First-principles data

rhombohedral As₂GaIn₃P₂ in #160
functional: hybrid DFT (HSE06)
theoretical widest gap near the Fermi level: 0.686 eV
theoretical gap between filled and empty levels: 0.686 eV

ZnTa2O6 in P42/mnm, C substituting for O (site 1 of 2), 1 in 24
functional: hybrid DFT (HSE06)
theoretical widest gap near the Fermi level: 2.072 eV
theoretical gap between filled and empty levels: 2.072 eV
net spin moment of the cell: 2 μB
experiment: undoped ZnTa2O6 (Pbcn): band gap 4.36 eV

monoclinic O₈Si₃Ti in #10, N replacing O (N_O) (site 4 of 4), dopant: N, 6.25%
functional: r2SCAN+rVV10
theoretical widest gap near the Fermi level: 1.429 eV
theoretical gap between filled and empty levels: 1.429 eV

Na2SO3 in P-3, neutral Na-on-S antisite, 36-atom cell
functional: hybrid DFT (HSE06)
theoretical widest gap near the Fermi level: 2.921 eV
theoretical gap between filled and empty levels: 2.754 eV
net spin moment of the cell: 3 μB
largest spin moment on one atom: 0.964 μB

rhombohedral AlLa₂O₆Sc in #146, neutral O interstitial (Oᵢ), 30 atoms/cell
functional: PBE0
theoretical widest gap near the Fermi level: 6.294 eV
theoretical gap between filled and empty levels: 6.294 eV

zero-dimensional perovskite tetracesium lead hexabromide
functional: hybrid DFT (HSE06)
theoretical widest gap near the Fermi level: 4.771 eV
theoretical gap between filled and empty levels: 4.771 eV
experiment: optical gap 3.6 eV (powder, 295 K, diffuse reflectance)

orthorhombic Al₈AsP₆Sb in #38, neutral Sb interstitial (Sbᵢ), 32 atoms/cell
functional: hybrid DFT (HSE06)
remark: doubtful: the cell, or its vacuum, may be too small for this result
theoretical widest gap near the Fermi level: 0.686 eV

wurtzite-stannite Cu₂GeHgS₄, Se replacing S (Se_S) (site 2 of 3), 1/16 substitution
functional: r2SCANh+SOC
theoretical widest gap near the Fermi level: 1.023 eV
theoretical gap between filled and empty levels: 1.023 eV
experiment: undoped Cu2GeHgS4 (high-temperature orthorhombic, Pmn21): band gap 1.6 eV

tetragonal AgGeInS₄ in #82, Cl replacing S (Cl_S), 1/20 substitution
functional: DFT (LDA)
remark: doubtful
theoretical widest gap near the Fermi level: 0.705 eV

tetragonal potassium tetrafluoroargentate (KAgF₄) in #140, Hg replacing Ag (Hg_Ag), 1/4 substitution
functional: DFT (r2SCAN)
theoretical widest gap near the Fermi level: 3.081 eV
theoretical gap between filled and empty levels: 0.942 eV

MgMoN2 in P63/mmc, Hf substituting for Mg, 1 in 8
functional: hybrid DFT (HSE06)
theoretical widest gap near the Fermi level: 0.927 eV
theoretical gap between filled and empty levels: 0.000 eV

orthorhombic AuLaS₂ in #51, neutral antisite Au on the La sublattice (Au_La), 32 atoms/cell
functional: hybrid DFT (HSE06)
theoretical widest gap near the Fermi level: 1.324 eV
theoretical gap between filled and empty levels: 0.021 eV

rhombohedral InO₆RhSr₃ in #167, Ni replacing Rh (Ni_Rh), 1/4 substitution
functional: DFT-PBEsol
theoretical widest gap near the Fermi level: 0.829 eV
theoretical gap between filled and empty levels: 0.000 eV

tetragonal BZO (BaZrO₃) in #140, Pd replacing Zr (Pd_Zr), 1/6 substitution
functional: MVS
remark: doubtful
theoretical widest gap near the Fermi level: 1.484 eV
experiment: undoped BaZrO3 (perovskite, Pm-3m): band gap 5.0 eV (powder, optical spectroscopy)

ZnWO4 in P2/c, Bi substituting for W, 1 in 8
functional: DSH
theoretical widest gap near the Fermi level: 2.663 eV
theoretical gap between filled and empty levels: 0.766 eV
net spin moment of the cell: 1 μB
largest spin moment on one atom: 0.447 μB

triclinic AlAs₂In₅Sb₄ in #1, P replacing Sb (P_Sb) (site 2 of 4), 1/12 substitution
functional: HISS
remark: doubtful
theoretical widest gap near the Fermi level: 0.389 eV
theoretical gap between filled and empty levels: 0.389 eV